Calculated properties

DFT (PBEsol) predicts that YTi$_2$Ir$_2$ (Fmmm) has a N(E) within ~0.4 eV of E$_F$ of 0.876 states/eV per atom.
DFT (PBEsol) gives Ti$_6$Mn$_3$TlSn$_2$ (Cmmm) a N(E) within ~0.4 eV of E$_F$ of 0.819 states/eV per atom, a G$_H$ of 41.05 GPa, an isotropic Young's modulus in the Voigt–Reuss–Hill (VRH) scheme of 111.2 GPa, a Poisson's ratio (Hill) of 0.354, a polycrystalline longitudinal sound velocity of 4.841 km s⁻¹ and a transverse sound velocity v$_t$ of the polycrystalline aggregate of 2.300 km s⁻¹.
HSE12 gives Hf3ScN (Cmcm) a N(E) within ~0.4 eV of E$_F$ of 0.458 states/eV per atom.
HSE06 hybrid DFT gives Au$_4$Ge$_4$Bi$_3$Sb (P3m1) a N(E) within ~0.4 eV of E$_F$ of 0.395 states/eV per atom.
TPSS gives cubic perovskite SrFeO$_3$ (Pm$\bar{3}$m) a N(E) within ~0.4 eV of E$_F$ of 0.242 states/eV per atom, a spin polarization P close to the Fermi level of -31.85 % and a maximum atom-resolved spin moment of 2.878 Bohr magnetons. In the lab, SrFeO3 (Pm-3m) shows an ordered moment of 2.96 μB (for Fe, at 2 K, by neutron diffraction, on a single crystal).
SG4 predicts that L12 VRh$_3$ has a N(E) within ~0.4 eV of E$_F$ of 0.729 states/eV per atom and a highest phonon frequency at q = 0 for the cell used in the calculation of 292.7 cm-1.
r2SCAN meta-GGA predicts that Ta$_3$NbPt (Cm) has a N(E) within ~0.4 eV of E$_F$ of 0.737 states/eV per atom, a highest phonon frequency at q = 0 for the cell used in the calculation of 226.4 cm-1 and an E$_{mix}$ (ref. Ta$_4$Pt and Nb$_4$Pt, both I4/m) of -0.277 meV/atom.
PBEsol+SOC gives Ti4RhAu7 (C2/m) a N(E) within ~0.4 eV of E$_F$ of 1.008 states/eV per atom, a maximum atom-resolved spin moment of 0.742 Bohr magnetons and a maximum absolute local orbital moment of 0.008 Bohr magnetons.
optB86b-vdW gives monoclinic ordered CaMnRhAs₁.₅P₀.₅ (C2) a N(E) within ~0.4 eV of E$_F$ of 0.572 states/eV per atom.
r2SCAN+rVV10 predicts that Hf3ZrC4 (Pm-3m) has a N(E) within ~0.4 eV of E$_F$ of 0.124 states/eV per atom.
rev-vdW-DF2 gives Ti$_4$MoV$_3$C$_4$ (R3m) a N(E) within ~0.4 eV of E$_F$ of 0.852 states/eV per atom.
rVV10 gives ordered Sr$_{0.5}$Ca$_{1.5}$P (R$\bar{3}$m) a N(E) within ~0.4 eV of E$_F$ of 0.556 states/eV per atom, a G$_H$ of 10.44 GPa, an isotropic Young's modulus in the Voigt–Reuss–Hill (VRH) scheme of 26.65 GPa, an elastic stiffness c11 of 54.67 GPa, an elastic stiffness c12 of 16.63 GPa and an elastic stiffness c13 of 7.60 GPa.
r2SCAN meta-GGA gives Co$_3$Ga (I4/mmm) a N(E) within ~0.4 eV of E$_F$ of 0.796 states/eV per atom, a spin polarization P close to the Fermi level of -62.54 %, a highest phonon frequency at q = 0 for the cell used in the calculation of 278.4 cm-1 and a maximum atom-resolved spin moment of 2.099 Bohr magnetons.
DFT-LDA predicts that Co$_2$NiAl$_3$ (P4/mmm) has a N(E) within ~0.4 eV of E$_F$ of 0.546 states/eV per atom.
HSE06 hybrid DFT predicts that AgSn (P2/m) has a N(E) within ~0.4 eV of E$_F$ of 0.306 states/eV per atom.
HISS gives Ti$_3$Ta$_3$C$_4$N$_2$ (P4mm) a N(E) within ~0.4 eV of E$_F$ of 0.256 states/eV per atom.